crystal, space group, case, experiment, functional, remark, result
ZrNbC2, P4/mmm, "Hf substituting for Zr, 1 in 8", -, DFT-PBE, doubtful, energy of substitution -0.22 eV
ordered In₀.₇₅Ga₀.₂₅As₀.₅Sb₀.₅, Fmm2, -, -, DFT-r2SCAN, -, volume 30.2 Å^3/atom
Al₃Lu, P6₃/mmc, "Cd_Al, 1 in 18", -, DFT-PBEsol, -, DOS near EF (about ±0.4 eV) 0.381 states/eV per atom
ordered Hf₀.₅Zr₀.₅C, P4/mmm, "neutral Zr_Hf, 32-atom cell, from the pure elements", -, DFT-PBE, -, formation enthalpy 0.17 eV
SSeSn, Imma, -, "SSeSn (alloy, P-3m1): band gap 1.59 eV (nanostructure, diffuse reflectance)", DFT-PBE, -, computed energy gap 0.35 eV
SnHfS3, Pnma, "(010) surface, 3.7 Å film", -, HSE06@PBE, -, computed energy gap 2.98 eV
ordered In₀.₅Ga₀.₅As₀.₅Sb₀.₅(112̄0) surface, R3m, 4.3 Å film, -, DFT-r2SCAN, -, surface formation energy 0.33 J/m2
Bi₃SbSeTe₅, Cm, -, -, HSE06@PBE, -, computed direct band gap 0.337 eV
O3-NaO₂Rh, -, "Ca_Na, 14.3% Ca", -, DFT-PBEsol, -, "a 3.158 angstrom; unit-cell parameter c 15.09 angstrom; doped-site bond distance d_avg, averaged over the 6 nearest neighbours 2.357 angstrom; volume change per atom 0.748 %"
AlAsGa₂P₂(112̄0) surface, P3m1, 3.9 Å film, -, DFT-PBEsol, -, surface formation energy 0.68 J/m2
Pt3NiAl6, P3m1, "(11-20) surface, 4.2 Å film", -, DFT-PBE, -, vacuum work function 4.66 eV
1T-TaS2, P-3m1, "sheet, 1 layer", -, r2SCAN+D3(BJ), -, cleavage energy 0.46 J/m2
chalcopyrite CuGaSe₂(110) surface, -, 7.9 Å film, CuGaSe2 (I-42d): electron affinity 4 eV, DFT-PBEsol, -, electron affinity 4.07 eV
CdBe4S3Se2, R3m, "(11-20) surface, 3.6 Å film", -, DFT-r2SCAN, -, surface formation energy 0.30 J/m2
SrMnCoAs2, I-4m2, "Ni substituting for Mn, 1 in 5", -, DFT-PBEsol, -, "a 3.879 angstrom; unit-cell parameter c 11.82 angstrom; doped-site bond distance d_avg, averaged over the 4 nearest neighbours 2.345 angstrom; volume change per atom -0.141 %"
anti-Ruddlesden–Popper As₂Ca₄O(100) surface, I4/mmm, 6.7 Å film, -, DFT-PBEsol, -, vacuum work function 3.24 eV